compound, space group, case, theory, remark, result, measured
WC-type tungsten mononitride, -, +3.6% uniaxial strain along [1-100], r2SCAN meta-GGA, -, volume 10.4 Å³ per atom, unstrained WN (P-6m2): volume 10.23 Å³/atom (diffraction)
HfSSe, -, sheet, DFT (PBEsol), -, electron affinity 5.08 eV, -
CoPtPd2Si4, Pm, -, MACE-MPA-0 (machine-learned potential), -, lowest optical phonon at the zone centre (negative if imaginary) 68.99 cm⁻¹, -
3R-CaSi2, R-3m, +1.2% biaxial strain in the (0001) plane, DFT (PBEsol), without LO-TO splitting, top optical phonon 405 cm⁻¹, "unstrained CaSi2 (layered Zintl phase, R-3m): highest zone-centre phonon 415 cm⁻¹ (powder, Raman spectroscopy)"